DFT-PBEsol gives FePO3 (R3m) (-1.5% biaxial strain in the (0001) plane, other dimensions held) (remark: doubtful) an E(ε) − E(0) of 6.094 meV per atom.

PET-MAD-S 1.6+D3(BJ) (machine-learned potential) gives Ba3ZrHf2O9 (P4/mmm) (under uniaxial strain of +1.5% in the [001] direction) a volume per atom of 14.7 A^3/atom.

PBE0@PBE gives ordered In0.5Al0.5P (P-4m2) (under uniaxial strain of -0.5% in the [001] direction) a calculated band gap of 2.93 eV. Experimentally, In0.5Al0.5P (alloy, F-43m) has a smallest direct gap of 2.61 eV (film, 6e+17 carriers per cm³, p-type cladding layer in laser structure, photoreflectance).

DFT-PBEsol gives ordered PbS0.5Se0.5 (R-3m) (remark: doubtful: it includes the strain energy of another functional's geometry) an E_f of -0.53 eV per atom.

PBE+D4 predicts that KF (Fm-3m) has a volume per atom of 19.5 A^3/atom. Experiment gives it a volume of 19.11 Å³/atom (diffraction).

DFT-PBE predicts that CoNiSi2As2 (R3m) (+1.2% shear deformation between [1-100] and [11-20]) has a density of states N(E) averaged over approximately EF ± 0.2 eV of 0.456 states/eV per atom, an E(ε) − E(0) of 0.137 meV per atom and a shear stress component of 0.266 GPa.

SevenNet-0 (machine-learned potential) predicts that CoPdSi2 (P21) (+1% (001) biaxial strain) has an E(ε) − E(0) of 1.329 meV per atom and an average in-plane stress (tensile positive) of 1.687 GPa.

DFT-PBE gives ScHfCu2 (P4/mmm) (under uniaxial strain of -0.5% in the [100] direction) a volume per atom of 17.2 A^3/atom.

optB88-vdW predicts that TaWCN (Pmm2) (-2% (001) biaxial strain) has a density of states N(E) averaged over approximately EF ± 0.2 eV of 0.093 states/eV per atom.

PET-MAD-S 1.6 (machine-learned potential) gives Ge2BiSbTe5 (P1) (P1 order with 33% unlike pairs) a volume per atom of 32.9 A^3/atom.

GFN1-xTB (tight binding) gives SiC (P3m1) (-1.2% (10-10) biaxial strain) a volume per atom of 11.1 A^3/atom. As measured, unstrained SiC (R3m) has a volume of 10.33 Å³/atom (diffraction).

PET-MAD-S 1.6 (machine-learned potential) gives LaLi2 (P6/mmm) (remark: without LO-TO splitting) a highest Γ-point phonon frequency of 302 cm-1.